Computed values

Compound; Space group; System; Method; Result; measured
AlGaInSb₃; P1, no. 1; Imm2 configuration; PBEsol; configurational energy (Cm ordering taken as zero) 0.154 meV atom⁻¹; -
AlGa₂N₃; Cmc2₁, no. 36; -; HSE06@PBE; calculated electronic band gap 3.97 eV; AlGa2N3 (alloy, P63mc): band gap 4.09 eV (film, photoluminescence peak)
Zn₂CdMg₂O₅; R3m, no. 160; +1.5% (101̄0) biaxial strain; LDA; me* 0.17 m₀; -
GaIn₂YO₆; R3, no. 146; -; MACE-MPA-0 (machine-learned potential); bulk modulus B 146 GPa; -
Lu₄O₃Se₃; Cm, no. 8; -; r2SCAN+D3(BJ); calculated electronic band gap 2.18 eV; -
AlFeBi₂O₆; R3, no. 146; +1% uniaxial deformation along [0001]; PBE; "highest spin moment of any atom 3.717 Bohr magnetons; E_strained − E_unstrained 0.391 meV atom⁻¹; applied uniaxial stress (σ > 0 for tension) 1.399 GPa"; -
AlAs; -; -; PBEsol; calculated electronic band gap 1.34 eV; band gap 2.23 eV
tetragonal TiBaO₃; -; pressurized to 4 GPa; HSE06; calculated direct gap Eg,dir 3.519 eV; TiBaO3 (tetragonal, P4mm) at ambient pressure: smallest direct gap 3.13 eV (single crystal, 298 K, from k^2 extrapolation, optical absorption edge)